Cr5Ru3 (#123)
functional: DFT-r2SCAN
frequency of the lowest Γ-point optical mode (negative values denote imaginary frequencies): -93.56 cm^-1

NbV3Ni2 (Fmm2)
functional: DFT-HSE06
bulk elastic modulus: 207 GPa

Be5Hf (#191)
functional: DFT-HSE06
density of states N(E) averaged over approximately E_F ± 0.2 eV: 0.188 states/eV per atom

ordered ZrSSe0.5Te0.5 (#156)
functional: HISS+SOC
theoretical energy band gap: 0.00 eV

L12 VPt3
functional: HISS
remark: doubtful
magnetic moment per atom: 0.32 Bohr magnetons per atom
experiment: saturation moment per atom 0.0253 μB (Cu3Au type, atomically ordered)

In2AlBi3 (#8)
functional: DFT-HSE06
ΔE_f: 0.07 eV/atom

In8SnPb (#12)
functional: DFT-r2SCAN
density of states N(E) averaged over approximately E_F ± 0.4 eV: 0.442 states/eV per atom
max. Γ phonon freq. (computed cell): 107.2 cm^-1
ΔH_mix relative to In4Sn (C2/m) and In4Pb (C2/m): 0.119 meV atom⁻¹

antiperovskite Ca3NBi (Pm-3m), at 2 GPa
functional: DFT-PBEsol
unit-cell edge length a: 4.792 Å
ρ: 5.178 g cm⁻³
mean nearest-neighbour distance: 2.595 Å
min. N–1NN distance: 2.396 Å
distance from N to its farthest first-shell neighbor: 2.396 Å
volume change: -3.117 %
experiment: Ca3NBi (Pm-3m) at ambient pressure: a = 4.888 Å (powder X-ray diffraction)

Bi4Sb2S3 (#164)
functional: rVV10
V/N: 29.7 Å³ per atom

InGa2Al2N5 (Imm2)
functional: DFT-HSE06
ΔE_f: -0.77 eV/atom

CaLiScIn (F-43m)
functional: BEEF-vdW
ΔE_f: -0.20 eV/atom

Ti5Nb (#189)
functional: r2SCAN+rVV10
ΔE_f: 0.06 eV/atom

Ti2CoAl2 (#107)
functional: EAM (force field)
V/N: 15.9 Å³ per atom

CaSn2Se3 (Immm), +1.5% shear strain between [001] and [010]
functional: DFT-r2SCAN
remark: doubtful: the cell may not be fully relaxed; without LO-TO splitting
highest optical phonon frequency at Γ: 186 cm^-1

ordered Cd0.75Hg0.25S0.5Se0.5 (#160), +1.12% [0001]/[11-20] shear strain
functional: DFT-r2SCAN
E(ε) − E(0): 0.142 meV atom⁻¹
shear stress σ_s: 0.149 GPa

CuHg2ScSe4 (I-4)
functional: SevenNet-l3i5 (machine-learned potential)
ΔE_f: -0.58 eV/atom

Mn3NiAs (#115)
functional: PBEsol+DMFT
largest local d moment surviving at long times in the paramagnet: 3.046 Bohr magnetons
largest instantaneous d-shell magnetic moment: 3.315 Bohr magnetons

TiAuB (#164)
functional: DFT-HSE06
theoretical energy band gap: 0.00 eV

B2Al4P5As (P3m1), +0.75% biaxial strain in the (0001) plane
functional: DFT-HSE06
unit-cell edge length a: 3.697 Å
cell length c: 18.35 Å
ρ: 2.748 g cm⁻³
mean nearest-neighbour distance: 2.202 Å
min. P–1NN distance: 1.970 Å
distance from P to its farthest first-shell neighbor: 2.372 Å

NbInGa (#63)
functional: DFT-PBEsol
ΔE_f: -0.16 eV/atom

Pt4Au (#87)
functional: DFT (LDA)
density of states N(E) averaged over approximately E_F ± 0.4 eV: 1.273 states/eV per atom

Ge-III, +3.38% [110]/[001] shear strain
functional: DFT-r2SCAN
E(ε) − E(0): 4.211 meV atom⁻¹
shear stress σ_s: 1.906 GPa

Ti4Ru (#166)
functional: WC
density of states N(E) averaged over approximately E_F ± 0.4 eV: 1.060 states/eV per atom

RuRh2Ag (#156)
functional: MACE-MPA-0 (machine-learned potential)
frequency of the lowest Γ-point optical mode (negative values denote imaginary frequencies): 60.93 cm^-1